ZB GaAs, +1.5% biaxial strain in the (110) plane by MACE-MPA-0 (machine-learned potential) (remark: without LO-TO splitting) => ω_max(Γ) 242 cm^-1; vs lab value: unstrained GaAs (F-43m): highest zone-centre phonon = 267.5 cm⁻¹ (zone-centre TO phonon)
tetradymite-type Sb2SeTe2, +1.6% biaxial strain in the (0001) plane, other dimensions held by PET-OMAD-S+D3(BJ) (machine-learned potential) (remark: without LO-TO splitting) => ω_max(Γ) 168 cm^-1; vs lab value: unstrained Sb2SeTe2 (rhombohedral tetradymite-type, R-3m): highest zone-centre phonon = 168 cm⁻¹ (300 K, polarised micro-Raman)
NaBCl4 (Cmcm) by PET-MAD-S 1.6 (machine-learned potential) (remark: without LO-TO splitting) => ω_max(Γ) 684 cm^-1
InB2PAs2 (P3m1) by MACE-MPA-0 (machine-learned potential) (remark: without LO-TO splitting) => ω_max(Γ) 580 cm^-1
monoclinic InSe (C2/m), +2.25% biaxial strain in the (010) plane, other dimensions held by PET-OMAD-S+D3(BJ) (machine-learned potential) (remark: without LO-TO splitting) => ω_max(Γ) 203 cm^-1; vs lab value: unstrained InSe (gamma (layered), R3m): highest zone-centre phonon = 227 cm⁻¹ (Raman)
lanthanum yttrium oxide (LaYO3) (P3m1) by vdW-DF-cx (remark: without LO-TO splitting) => ω_max(Γ) 496 cm^-1
cesium nickel fluoride (Cs3NiF5) (P4/mbm) by MACE-MPA-0 (machine-learned potential) (remark: without LO-TO splitting) => ω_max(Γ) 473 cm^-1
tungsten sulfide (WS2) (P63/mmc), +1.2% biaxial strain in the (0001) plane by PBE+D3(BJ) (remark: without LO-TO splitting) => ω_max(Γ) 434 cm^-1; vs lab value: unstrained WS2 (P63/mmc): highest zone-centre phonon = 438.3 cm⁻¹ (powder, 300 K, infrared reflectance)
ordered AlSe0.75S0.25 (P3m1) by PBE+D3(BJ) (remark: without LO-TO splitting) => ω_max(Γ) 472 cm^-1
tungsten phosphide (WP) (P-6m2) by r2SCAN (remark: without LO-TO splitting) => ω_max(Γ) 404 cm^-1
Sr2AgAuP2 (P-6m2) by PET-OMat-S (machine-learned potential) (remark: without LO-TO splitting) => ω_max(Γ) 231 cm^-1
LiGa3 (Pm-3m) by PET-MAD-S 1.6 (machine-learned potential) (remark: without LO-TO splitting) => ω_max(Γ) 315 cm^-1
iron cobalt lead silicide (Fe2Co4PbSi) (R-3m) by MACE-MPA-0 (machine-learned potential) (remark: without LO-TO splitting) => ω_max(Γ) 379 cm^-1
Ge2COS (Cc) by MACE-MPA-0 (machine-learned potential) (remark: without LO-TO splitting) => ω_max(Γ) 750 cm^-1
ZrS2 (Fm-3m) by PBE (remark: without LO-TO splitting) => ω_max(Γ) 257 cm^-1; vs lab value: ZrS2 (P-3m1): highest zone-centre phonon = 335 cm⁻¹ (Raman at room temperature)
CaF2-type NiSi2 by AM05 (remark: without LO-TO splitting) => ω_max(Γ) 336 cm^-1
strontium scandium niobium oxide (Sr2ScNbO6) (P4/mmm) by PBE (remark: without LO-TO splitting) => ω_max(Γ) 757 cm^-1
titanium tin molybdenum sulfide (Ti2SnMoS8) (C2/m) by PET-MAD-S 1.6 (machine-learned potential) (remark: without LO-TO splitting) => ω_max(Γ) 385 cm^-1
spinel Co3Se4 (Fd-3m) by MACE-MPA-0 (machine-learned potential) (remark: without LO-TO splitting) => ω_max(Γ) 251 cm^-1
B1 RbCl by SCAN (remark: without LO-TO splitting) => ω_max(Γ) 135 cm^-1; vs lab value: RbCl (Fm-3m): highest zone-centre phonon = 118 cm⁻¹ (film, far-infrared transmission)
Ta2WNbP4 (P3m1) by SevenNet-l3i5 (machine-learned potential) (remark: without LO-TO splitting) => ω_max(Γ) 436 cm^-1
wurtzite BN, +1.12% shear strain between [1-100] and [11-20] by non-SCC DFTB (tight binding) (remark: without LO-TO splitting) => ω_max(Γ) 963 cm^-1; vs lab value: unstrained BN (hexagonal, AA' stacking, P63/mmc): highest zone-centre phonon = 1367 cm⁻¹ (infrared spectroscopy)
MgTiGeO5 (Amm2) by PBEsol (remark: without LO-TO splitting) => ω_max(Γ) 793 cm^-1
tin silicide (SnSi5) (P3m1), +0.5% biaxial strain in the (0001) plane by PBE (remark: without LO-TO splitting) => ω_max(Γ) 476 cm^-1